| Crystal | Symmetry | System | Functional | Result | experiment |
|---|---|---|---|---|---|
| orthorhombic LaRh5Si2 | Immm, #71 | (103) face | the study of adsorption in HSE06 (starting from r²SCAN's structures) | HSE06 adsorption energy of H -0.873 eV; energy of adsorption of CO from the Heyd–Scuseria–Ernzerhof (HSE06) functional -2.23 eV; HSE06 adsorption energy difference E_ads(H) − E_ads(CO) 1.36 eV | - |
| tetragonal LiZrSb | P4/nmm, #129 | - | r²SCAN+rVV10 | elongation of the Wulff shape 1; degree of flatness of the equilibrium particle shape 1.065; proportion of the equilibrium particle surface occupied by the dominant facet type 42 %; average surface energy γ_avg of the Wulff particle 1.04 J/m2; formation energy of a 5-nanometer particle -0.580 eV per atom; equilibrium morphology sphericity 0.92 | - |
| monoclinic CaSbF5 | Cc, #9 | - | DFT (r2SCAN) | ρ 3.67 g/cc; energy above the lowest-energy combination of other phases 61 meV per atom; cohesive energy E_c 4.44 eV per atom | - |
| orthorhombic Gd4Mo4O11 | Pbam, #55 | - | r²SCAN+U | volume 13.6 Å³/atom | volume 12.93 Å³/atom (293 K, diffraction) |
| monoclinic La2RhAu | P21/m, #11 | - | DFT (r2SCAN) | incompressibility 70 GPa | - |
| triclinic SrV4O10 | P-1, #2 | - | r²SCAN+U | modulus of rigidity 46 GPa; modulus of elasticity in tension 119 GPa | - |
| LaNiAs | P63/mmc | - | DFT (r2SCAN) | ρ 7.33 g/cc; energy above the lowest-energy combination of other phases 55 meV per atom; cohesive energy E_c 4.99 eV per atom; Fermi-level density of states 0.37 per eV per atom | - |
| orthorhombic Sc4TlS2 | Cmcm, #63 | (023) face | r²SCAN+rVV10 | WF 3.28 eV | - |